First-principles data

Formula, Space group, System, expt., Theory, Volume [Å³ per atom]
CoCuAl2, No. 67, (001) plane strained biaxially by +1.5%, -, PET-OMAD-S (machine-learned potential), 12
nickel monoboride, No. 62, -, NiB (Cmcm): volume 8.02 Å³/atom (diffraction), PET-OMat-S (machine-learned potential), 8
Fe5Co2, Fmmm, +1.2% biaxial strain in the (001) plane, -, EAM (force field), 12
ZrN, P63/mmc, +3% biaxial strain in the (0001) plane, unstrained ZrN (Fm-3m): volume 11.99 Å³/atom (diffraction), GGA-PBEsol, 12
CoB, Pnma, -, volume 7.86 Å³/atom (diffraction), r²SCAN, 8
cubic perovskite cesium lead triiodide, -, 1 GPa, "CsPbI3 (Pnma) at ambient pressure: volume 47.46 Å³/atom (295 K, diffraction)", LDA, 45
Fe3PtNi2, No. 123, -, -, LAK, 13
cobalt aluminate, No. 227, (001) plane strained biaxially by +1.2%, -, rigid-ion Morse (force field), 9
Ga2PAs, P3m1, -, -, GGA-PBEsol, 22
Fe2SeS, Pmc21, -, -, LDA, 12
TiNiSi, F-43m, -, TiNiSi (Pnma): volume 13.19 Å³/atom (diffraction), PET-MAD-S 1.6 (machine-learned potential), 14
BaTiO2S, No. 25, (010) plane strained biaxially by -1.6%, -, GGA-PBE, 18
HfZr3C3N, No. 160, (0001) plane strained biaxially by +0.8%, -, r²SCAN, 13
Ba2TiSnO6, No. 225, (001) plane strained biaxially by -2.4%, -, GGA-PBEsol, 13
Sc2GaIn3N6, Cm, -3% biaxial strain in the (100) plane, -, GGA-PBEsol, 11
Na2LiNi3O6, No. 2, (010) plane strained biaxially by -4.5%, -, GGA-PBEsol, 9
Ga6AlN3As4, R3m, -1% biaxial strain in the (0001) plane, -, SevenNet-l3i5+D3(BJ) (machine-learned potential), 17
Zr2TiC3, P-3m1, -, -, PET-MAD-S 1.6 (machine-learned potential), 12
Ta2NbN3, No. 174, -, -, r²SCAN, 11
TaNbN2, No. 12, -, -, LDA, 10
Zn6S5Se, No. 156, (0001) plane strained biaxially by +0.75%, -, GGA-PBEsol, 20
CoFe, No. 65, -0.5% axial strain in the [001] direction, unstrained CoFe (Pm-3m): volume 11.66 Å³/atom (diffraction), MEAM (force field), 11
InAlTe2, R-3m, -, -, PET-OMAD-S (machine-learned potential), 27
tetragonal SRO, No. 140, -, SrRuO3 (Pnma): volume 12.08 Å³/atom (diffraction), GGA-PBEsol, 12